Computed values

Nb2InC in R3m / rev-vdW-DF2 / density of states N(E) averaged over approximately EF ± 0.2 eV 0.428 states/eV per atom / Fermi velocity averaged over the Fermi surface 4.430 10⁵ m/s
3R-NbS2 in R3m, +1% biaxial strain in the (0001) plane / LDA (VWN) / density of states N(E) averaged over approximately EF ± 0.2 eV 0.983 states/eV per atom / Fermi velocity averaged over the Fermi surface 2.208 10⁵ m/s
Al1 Ir1 Nb1 Ti1 in F-43m, cubic / MS2 (remark: not the ground state) / density of states N(E) averaged over approximately EF ± 0.2 eV 0.618 states/eV per atom / Fermi velocity averaged over the Fermi surface 2.384 10⁵ m/s / spin polarization P close to the Fermi level 1.36 % / largest atomic spin magnetic moment 1.583 μB
CaZr2Ir2 in I4/mmm, +1.5% biaxial strain in the (001) plane / LDA / density of states N(E) averaged over approximately EF ± 0.2 eV 0.769 states/eV per atom
B1 Nb1 Se1 in R-3m, rhombohedral, +1.5% strain along the [1-100] axis, no transverse cell relaxation / optB88-vdW / density of states N(E) averaged over approximately EF ± 0.2 eV 0.227 states/eV per atom
Zr3SSe3Te2 in P3m1 / LDA / density of states N(E) averaged over approximately EF ± 0.2 eV 0.272 states/eV per atom
WVGeSi3 in Cm / r²SCAN+SOC / density of states N(E) averaged over approximately EF ± 0.2 eV 0.314 states/eV per atom
YAlGa in P-6m2, on the lattice of YAlSi / r²SCAN / density of states N(E) averaged over approximately EF ± 0.2 eV 0.428 states/eV per atom / Fermi velocity averaged over the Fermi surface 5.989 10⁵ m/s / ħω_p (directional average) 4.707 eV / Drude ħω_p (ab-plane component) 4.997 eV / c-axis Drude plasma frequency 4.067 eV / orientation-averaged ρλ product 15.36 10⁻¹⁶ Ω m²
Co4 Pt1 Ti1 in F-43m, cubic / r²SCAN+SOC (remark: doubtful) / density of states N(E) averaged over approximately EF ± 0.2 eV 1.140 states/eV per atom / largest atomic spin magnetic moment 1.820 μB / max. abs. orbital moment on a single atom 0.105 μB
N4 Ru3 W1 in Pmm2, orthorhombic / MS2 / density of states N(E) averaged over approximately EF ± 0.2 eV 0.578 states/eV per atom
anti-CdI2-type Ti2O in P-3m1 / LDA / density of states N(E) averaged over approximately EF ± 0.2 eV 0.363 states/eV per atom / Fermi velocity averaged over the Fermi surface 3.611 10⁵ m/s
Nb4Ti2Mo3 in P-3m1 / r²SCAN / density of states N(E) averaged over approximately EF ± 0.2 eV 1.145 states/eV per atom
Ba2 Pd1 Sr3 in Immm, orthorhombic, biaxially strained by -1.6% in the (001) plane / GGA-PBEsol / density of states N(E) averaged over approximately EF ± 0.2 eV 0.951 states/eV per atom / elastic strain energy 2.493 meV/atom / average in-plane stress (tensile positive) -0.550 GPa
Nb2 Pd1 in I4/mcm, tetragonal / LDA / density of states N(E) averaged over approximately EF ± 0.2 eV 1.138 states/eV per atom
MgGa2Si2 in I4/mmm, on the lattice of MgGa2Al2 / HSE06 / density of states N(E) averaged over approximately EF ± 0.2 eV 0.402 states/eV per atom
Ta3 Tl1 in P4/mmm, tetragonal, at p = 1.5 GPa / vdW-DF3-opt1 / density of states N(E) averaged over approximately EF ± 0.2 eV 0.522 states/eV per atom / Fermi velocity averaged over the Fermi surface 3.685 10⁵ m/s
Ga1 P1 Sr1 in P4/nmm, tetragonal / PBEsol+D3(BJ) / density of states N(E) averaged over approximately EF ± 0.2 eV 0.245 states/eV per atom
1T-TiTe2 in P-3m1, +1.5% uniaxial strain along [1-100] / r²SCAN / density of states N(E) averaged over approximately EF ± 0.2 eV 0.426 states/eV per atom / Fermi velocity averaged over the Fermi surface 3.896 10⁵ m/s
Ca1 O6 Pb2 Pt1 in Cmmm, orthorhombic, at p = 7.5 GPa / optB88-vdW / density of states N(E) averaged over approximately EF ± 0.2 eV 0.273 states/eV per atom
BeHgPb2As4 in I-42m / HSEsol / density of states N(E) averaged over approximately EF ± 0.2 eV 0.056 states/eV per atom
Mn2AlB2 MAB phase in Cmmm, +2% biaxial strain in the (001) plane / r²SCAN+rVV10 / density of states N(E) averaged over approximately EF ± 0.2 eV 0.346 states/eV per atom / spin polarization P close to the Fermi level 41.58 % / largest atomic spin magnetic moment 0.584 μB; vs experimental value: unstrained Mn2AlB2 (Cmmm): ordered moment = 0.71 μB (for Mn, at 1.6 K, by neutron diffraction)
In4 N3 Sb1 in Pmm2, orthorhombic / HSE06 / density of states N(E) averaged over approximately EF ± 0.2 eV 0.140 states/eV per atom
S2 Se4 Ti3 in P3m1, trigonal, biaxially strained by +0.5% in the (0001) plane / HSE06+D3(BJ) / density of states N(E) averaged over approximately EF ± 0.2 eV 0.112 states/eV per atom / elastic strain energy 0.508 meV/atom / average in-plane stress (tensile positive) 0.867 GPa
rock-salt niobium carbide, +2.25% uniaxial strain parallel to [111] / HSE06 / density of states N(E) averaged over approximately EF ± 0.2 eV 0.291 states/eV per atom / Fermi velocity averaged over the Fermi surface 10.11 10⁵ m/s / elastic strain energy 9.112 meV/atom / uniaxial stress (+ tensile, − compressive) 11.11 GPa
Ni1 Ti2 in I4/mmm, tetragonal, with the lattice vectors of Ti₂Au / HSE06 / density of states N(E) averaged over approximately EF ± 0.2 eV 0.718 states/eV per atom / Fermi velocity averaged over the Fermi surface 4.126 10⁵ m/s
Al2 Bi1 Sb1 Sc2 in I4mm, tetragonal / r²SCAN / density of states N(E) averaged over approximately EF ± 0.2 eV 0.403 states/eV per atom
Ga1 Rh1 Ru1 Sc1 in F-43m, cubic / TPSS / density of states N(E) averaged over approximately EF ± 0.2 eV 0.656 states/eV per atom / Fermi velocity averaged over the Fermi surface 4.285 10⁵ m/s
α-titanium in P6₃/mmc, hexagonal, +1% uniaxial strain parallel to [11-20] / HSE06 / density of states N(E) averaged over approximately EF ± 0.2 eV 0.570 states/eV per atom / Fermi velocity averaged over the Fermi surface 4.190 10⁵ m/s / elastic strain energy 0.801 meV/atom / uniaxial stress (+ tensile, − compressive) 1.409 GPa
Ni1 Si1 Y1 in P4/nmm, tetragonal / vdW-DF-cx / density of states N(E) averaged over approximately EF ± 0.2 eV 0.917 states/eV per atom
Au1 Cu1 In4 in P4/mmm, tetragonal, biaxially strained by +1% in the (110) plane / LDA / density of states N(E) averaged over approximately EF ± 0.2 eV 0.326 states/eV per atom / elastic strain energy 0.890 meV/atom / average in-plane stress (tensile positive) 1.042 GPa
Ag4 Pd1 Sr1 in P-6m2, hexagonal / r²SCAN+SOC / density of states N(E) averaged over approximately EF ± 0.2 eV 0.275 states/eV per atom
Pt2B in P63/mmc, +1.5% biaxial strain in the (0001) plane / HSE06 / density of states N(E) averaged over approximately EF ± 0.2 eV 0.457 states/eV per atom / elastic strain energy 5.481 meV/atom / average in-plane stress (tensile positive) 4.750 GPa